As measured, P4S3 (Pnma) has a = 10.456, b = 9.548, c = 13.625 Å (diffraction, on the paper's own axes). α-phosphorus sesquisulfide (Pnma) was studied in revTPSS (remark: it relaxed far from the starting structure), where its unit-cell parameter a equals 11.857 Å, its unit-cell parameter b equals 10.627 Å and its cell parameter along the c axis equals 18.639 Å. Experiment gives CuInS2 (I-42d) a = 5.51 Å (chalcopyrite). Within PBE, roquesite (copper indium sulfide) is found to have a unit-cell parameter a of 5.577 Å and a cell parameter along the c axis of 11.236 Å. When PtSb2 (Pa-3) is measured, a = 6.44 Å. pyrite-type platinum diantimonide (Pa-3) was studied in HSEsol, where its unit-cell parameter a equals 6.414 Å. Experimentally, TaNi3 (P21/m) has a = 4.532, b = 5.125, c = 8.632 Å (quoted cell, on the paper's own axes). TaNi3 (P2_1/m) was studied in PBEsol, where its unit-cell parameter a equals 4.486 Å, its unit-cell parameter b equals 5.061 Å, its cell parameter along the c axis equals 8.536 Å and its crystallographic angle β equals 100.82 deg. In the lab, Mo2C (Pbcn) shows a = 4.731 Å (powder XRD, on the paper's own axes). Within rev-vdW-DF2, dimolybdenum carbide (Pbcn) is found to have a unit-cell parameter a of 4.731 Å, a unit-cell parameter b of 6.044 Å and a cell parameter along the c axis of 5.206 Å. Experimentally, ScIr2 (Fd-3m) has a = 7.346 Å (C15 Cu2Mg type). Within r2SCAN, C15 ScIr2 is found to have a unit-cell parameter a of 7.359 Å. In the lab, SnP2S6 (R3) shows a = 5.999, c = 19.424 Å (layered rhombohedral R3, hexagonal setting). Within vdW-DF-cx, SnP2S6 (R3) is found to have a unit-cell parameter a of 5.999 Å and a cell parameter along the c axis of 19.240 Å. Experiment gives SbSI (Pnma) a = 8.52, b = 4.1, c = 10.13 Å (diffraction, on the paper's own axes). paraelectric SbSI (Pnma) was studied in r²SCAN+rVV10, where its unit-cell parameter a equals 8.633 Å, its unit-cell parameter b equals 4.087 Å and its cell parameter along the c axis equals 10.227 Å.